We ran WC on VNiPd (space group Pmmn) and found that its density of states within about 0.4 eV of the Fermi energy is 0.887 states/eV per atom.
When orthorhombic Al6MoTi (space group No. 67) (under 8 GPa pressure) is calculated with optPBE-vdW, the density of states within about 0.4 eV of the Fermi energy is 0.285 states/eV per atom.
We ran hybrid DFT (HSE06) on tetragonal Ge5Mg2O8Zn (space group No. 99) and found that its calculated VBM–CBM gap is 1.26 eV.
We ran HSE06+D3 on cubic CH4 (space group No. 217) and found that its calculated Eg (direct) is 9.453 eV and its median energy of optical excitations is 13.92 eV.
We ran DFT (PBEsol) on tetragonal NbNi2Zn3 (space group No. 123) and found that its density of states within about 0.2 eV of the Fermi energy is 0.464 states/eV per atom, its GH is 60.65 GPa, its Young's modulus (Voigt–Reuss–Hill average) is 162.3 GPa, its elastic stiffness c11 is 230.5 GPa, its elastic stiffness c12 is 122.4 GPa and its elastic stiffness c13 is 155.5 GPa.
We ran mTASK on cubic N4Si3 ([110] axis strained uniaxially by -0.8%) and found that its calculated Eg (direct) is 5.069 eV. In the lab, unstrained N4Si3 (Fd-3m) shows a band gap of 5.05 eV.
We ran DFT (PBEsol) on AgFeRh4Al2 (space group P4/mmm) and found that its heat of formation is -0.46 eV atom⁻¹.
We ran DFT (r2SCAN) on hexagonal BFe (space group No. 187) and found that its density of states within about 0.2 eV of the Fermi energy is 0.405 states/eV per atom and its average electron speed at the Fermi level is 3.925 10⁵ m/s.